First-principles data

Crystal & Symmetry & Case & Functional & Remark & Result & experiment \\
\hline
orthorhombic Ni$_{5}$F$_{12}$ & Cmmm, #65 & - & r²SCAN+U & - & E$_{form}$ -2.06 eV atom⁻¹ & - \\
Mn4FeH3 & C2/m & - & r2SCAN & - & maximum magnetic moment on an individual atom 2.88 μB; saturation magnetisation μ_0M_s 0.00 T; spin polarization ratio at the Fermi energy (absolute value) 0.0 %; lowest energy among non-FM spin configurations, referenced to FM -56.6 meV per magnetic atom & - \\
tetragonal Be$_{2}$Ir$_{2}$Hf & I4/mmm, #139 & - & r2SCAN & - & density 14.30 g cm⁻³; E$_{coh}$ 6.35 eV atom⁻¹; density of states at the Fermi energy 0.28 per eV per atom & - \\
trigonal TiMnNaF$_{6}$ & P312, #149 & - & PBEsol & - & theoretical minimum direct energy gap 0.15 eV & - \\
Pr4N2Se3 & C2/c & - & HSE06 & 4f levels left out & theoretical minimum direct energy gap 2.16 eV & - \\
VFe2Co & F-43m & - & r2SCAN & - & E$_{form}$ -0.10 eV atom⁻¹ & - \\
cubic MgLiN & F-43m, #216 & no spin & r2SCAN & - & theoretical energy band gap 3.03 eV & MgLiN (alloy, Fm-3m): band gap 3.3 eV \\
orthorhombic SeO$_{2}$ & Ama2, #40 & - & r2SCAN & - & density 4.16 g cm⁻³; formation energy ΔE$_{cp}$ relative to the most competing phases 11 meV per atom; E$_{coh}$ 3.43 eV atom⁻¹ & SeO2 (selenolite, P42/mbc): density 4.162 g/cm³ \\
orthorhombic Eu$_{2}$ReC$_{3}$H & Immm, #71 & - & r2SCAN & - & modulus of rigidity (G) 69 GPa; Young's modulus 174 GPa & - \\
trigonal PbBPO$_{5}$ & P3$_{1}$21, #152 & - & HSE06 & - & net magnetization 0.00 μB per atom & - \\
hexagonal Mo$_{2}$TiN$_{3}$ & P6$_{3}$/mmc, #194 & - & PBE & - & net magnetization 0.00 μB per atom & - \\
monoclinic BeCaF$_{4}$ & P2$_{1}$/c, #14 & - & r2SCAN & - & density 3.08 g cm⁻³; formation energy ΔE$_{cp}$ relative to the most competing phases 15 meV per atom; E$_{coh}$ 5.46 eV atom⁻¹ & - \\
orthorhombic Tc$_{7}$MoLi$_{9}$O$_{32}$ & Amm2, #38 & - & r2SCAN & - & cell volume per atom 13.0 Å³ per atom & - \\
Cs2PtBi2 & Cmmm & no spin & r²SCAN+rVV10 & - & cell volume per atom 39.5 Å³ per atom & - \\
orthorhombic Ba$_{2}$B$_{6}$O$_{11}$ & Fdd2, #43 & - & r2SCAN & - & cell volume per atom 10.9 Å³ per atom & - \\
KTlAl2O4 & P2221 & - & r2SCAN & - & density 5.07 g cm⁻³; E$_{coh}$ 5.24 eV atom⁻¹ & - \\